Compound & Symmetry & Case & Theory & Remark & Average volume per atom [Å^3/atom] & measured \\
\hline
SnZrSSe$_3$ & P3m1, trigonal & pressure: 1.5 GPa & rVV10 & - & 24.9 & - \\
GaPtGe & F$\bar{4}$3m, cubic & - & AM05 & - & 17.5 & - \\
Cd$_2$MgBeSe$_4$ & P$\bar{4}$2m, tetragonal & - & GGA-PBEsol & - & 24.4 & - \\
Hf$_2$PbSrO$_6$ & Imm2, orthorhombic & - & r²SCAN & - & 13.7 & - \\
In₃GaAlSb₅ & Cm, No. 8 & - & TM & doubtful: the cell isn't fully relaxed & 32.0 & - \\
Sn$_2$Au & I4/mcm, tetragonal & - & GGA-PBEsol & - & 23.2 & Sn2Au (Pbca): volume = 23.88 Å³/atom (diffraction) \\
SrGeF6 & Fm-3m & -1.2% biaxial strain in the (111) plane & SevenNet-0 (machine-learned potential) & - & 18.9 & - \\
AgSr$_2$P & R$\bar{3}$m, rhombohedral & - & MACE-MPA-0 (machine-learned potential) & - & 33.0 & - \\
Co$_2$YbGe$_2$ & I4/mmm, tetragonal & - & BEEF-vdW & - & 16.0 & - \\
GaInY$_4$N$_6$ & P2/m, monoclinic & - & HSE & - & 13.3 & - \\
Zn$_5$HgS$_6$ & P3m1, trigonal & - & PET-MAD-S 1.6+D3(BJ) (machine-learned potential) & - & 20.2 & - \\
Sr₂CaInN & No. 123 & - & HSE & - & 27.8 & - \\